Calculated properties

According to DFT-PBEsol, FeLa2O6Ti [R-3] has an average volume per atom of 12.0 Å³/atom.
According to GFN1-xTB (tight binding), ordered InP0.5As0.5 [P-4m2] has an average volume per atom of 27.2 Å³/atom.
At the SevenNet-l3i5 (machine-learned potential) level, TaMo [Pm-3m] shows an average volume per atom of 16.9 Å³/atom.
At the PET-OMat-S (machine-learned potential) level, CdPbTe2 [R-3m] (under biaxial strain of +1% in the (0001) plane) shows an average volume per atom of 32.3 Å³/atom.
According to revPBE+D3(BJ), In2AlP2Sb [P3m1] has an average volume per atom of 26.0 Å³/atom.
According to DFT (LDA), ClNSn2 [P-4m2] has an average volume per atom of 20.8 Å³/atom.
At the DFT-PBE level, HfNiSi [F-43m] shows an average volume per atom of 16.1 Å³/atom.
According to MACE-MPA-0 (machine-learned potential), Sr2BiNbO6 [P4/mmm] has an average volume per atom of 15.6 Å³/atom.
According to MACE-MPA-0 (machine-learned potential), RhCo2Pt3 [P4/mmm] (+0.5% uniaxial strain along [100]) has an average volume per atom of 14.1 Å³/atom.
At the DFT-PBE level, cubic perovskite yttrium monoaluminate shows an average volume per atom of 10.2 Å³/atom. In the lab, YAlO3 (P63/mmc) shows a volume of 12.34 Å³/atom (diffraction).
At the DFT-PBEsol level, As2Ga3P [Imm2] shows an average volume per atom of 21.8 Å³/atom.
According to PET-OMat-S (machine-learned potential), Ca2MnO8Ti2 [C2/m] (under biaxial strain of -1% in the (001) plane) has an average volume per atom of 12.3 Å³/atom.
According to DFT-PBEsol, LaY [P-6m2] (under biaxial strain of +3.6% in the (0001) plane) has an average volume per atom of 34.4 Å³/atom.
At the DFT-PBEsol level, pyrolusite (manganese(IV) oxide) (remark: not the ground state) shows an average volume per atom of 9.3 Å³/atom. Measurements on MnO2 (P42/mnm) find a volume of 9.26 Å³/atom (diffraction).
According to DFT-PBEsol, ScY [P-6m2] (+0.75% [0001] uniaxial strain) has an average volume per atom of 27.5 Å³/atom.
According to SevenNet-l3i5 (machine-learned potential), rock-salt magnesium monosulfide [Fm-3m] has an average volume per atom of 17.9 Å³/atom. As measured, it has a volume of 17.61 Å³/atom (diffraction).